Computed values

Within hybrid DFT (HSE06), Au5Ag4Sb in P3m1 is found to have a DOS near E_F (about ±0.2 eV) of 0.219 states/eV per atom. A 2D sheet of HfS2Se2Ta was studied in DFT (r2SCAN), where its unit cell dimension a equals 3.558 Å, its unit cell dimension b equals 6.187 Å, its mean nearest-neighbour distance equals 2.529 Å, its vertical distance between the top and bottom atoms equals 3.273 Å, its d_min(Hf–first shell) equals 2.531 Å and its largest Hf–ligand distance in the first coordination shell equals 2.658 Å. Within PBEsol+DMFT, HfS6TaV in R3 (with the lattice vectors of VHfTaSe6) is found to have a calculated band gap of 0.0 eV. BaFeMnP2 in I-4m2 was studied in hybrid DFT (HSE06), where its DOS near E_F (about ±0.4 eV) equals 0.088 states/eV per atom, its near-E_F spin polarization equals -8.76 % and its largest local magnetic moment (spin contribution) equals 4.134 Bohr magnetons. Within DFT (r2SCAN), cubic MgO2 is found to have an atomic volume of 9 Å^3/atom. Within MACE-MPA-0 (machine-learned potential), AlEu2Zn7 in P-4m2 (+1% [110] uniaxial strain) is found to have an atomic volume of 20 Å^3/atom. AlBrS in C2/m was studied in GW (G0W0@r2SCAN), where its calculated E_g^dir equals 5.767 eV. SrSn3Ti4O12 in Amm2 was studied in M06-SX, where its calculated E_g^dir equals 2.814 eV. Within SevenNet-l3i5 (machine-learned potential), Ag8Ni in I4/mmm is found to have a shear modulus (VRH average) of 29.64 GPa, an E_VRH of 81.35 GPa, a single-crystal elastic constant C11 of 154.7 GPa, a single-crystal elastic constant C12 of 69.03 GPa, a single-crystal elastic constant C13 of 95.20 GPa and a single-crystal elastic constant C33 of 129.3 GPa. Within MVS, Co2CrGe in Fm-3m ((110) in-plane biaxial strain of -1.5%) is found to have a magnetic moment per atom of 1.0 μ_B/atom. AuP2Sn4 in C2/m was studied in SG4, where its atomic volume equals 24 Å^3/atom. Within hybrid DFT (HSE06), AuPd2Ta in I4/mmm is found to have a single-crystal elastic constant C13 of 174.7 GPa, a single-crystal elastic constant C33 of 313.0 GPa, a single-crystal elastic constant C44 of 105.8 GPa, a Hill-averaged Poisson ratio of 0.345, a longitudinal sound speed in the polycrystalline material of 4.563 km s⁻¹ and a polycrystalline transverse sound velocity of 2.221 km s⁻¹. Within mTASK, NaSe2Yb in P63/mmc (remark: 4f levels left out) is found to have a calculated E_g^dir of 4.201 eV. Within HISS, Ba2MnS3 in Pnma (remark: not the ground state) is found to have a calculated band gap of 2.7 eV. Within HISS, AlNi12P3 in P4/mmm is found to have a DOS near E_F (about ±0.4 eV) of 0.350 states/eV per atom. Ag5Mg4Sr in P4/mmm was studied in PET-OMat-S (machine-learned potential), where its lowest zone-center optical phonon frequency (negative if imaginary) equals 42.40 cm⁻¹. Zn2CdHg2Se2Te3 in P1 (P1 order with 59% unlike pairs) was studied in Stillinger-Weber (force field), where its polycrystalline transverse sound velocity equals 1.765 km s⁻¹ and its elastic Debye temperature θ_D equals 191.1 K. Within PET-OMAD-S (machine-learned potential), Ca2Pd6Ga in C2/m (-1% uniaxial strain along [100]) is found to have an atomic volume of 18 Å^3/atom. Within hybrid DFT (HSE06), Nb10Si7 in P-31m is found to have a single-crystal elastic constant C33 of 386.4 GPa, a single-crystal elastic constant C44 of 96.28 GPa, a Hill-averaged Poisson ratio of 0.260, a longitudinal sound speed in the polycrystalline material of 7.229 km s⁻¹, a polycrystalline transverse sound velocity of 4.115 km s⁻¹ and an elastic Debye temperature θ_D of 542.9 K. C18H4F4N4S4 in P-1 (under 3 GPa) was studied in rVV10, where its atomic volume equals 11 Å^3/atom. In experiments on C18H4F4N4S4 (P-1) at ambient pressure, the volume is 12.15 Å³/atom (93 K, diffraction). COSe in R3m was studied in HSE06+D3, where its calculated E_g^dir equals 5.480 eV and its directionally averaged hole effective mass (harmonic mean) equals 2.770 m_e. Al2Se3S2 in Cm was studied in PET-OMAD-S (machine-learned potential), where its lowest zone-center optical phonon frequency (negative if imaginary) equals 112.8 cm⁻¹. ZnSn2O5 in C2/c was studied in DFT (r2SCAN), where its formation energy per atom equals -1.7 eV per atom. Within DFT-PBEsol, Au4Hf in I4/mmm (with the lattice vectors of NbAu4) is found to have a DOS near E_F (about ±0.2 eV) of 0.537 states/eV per atom.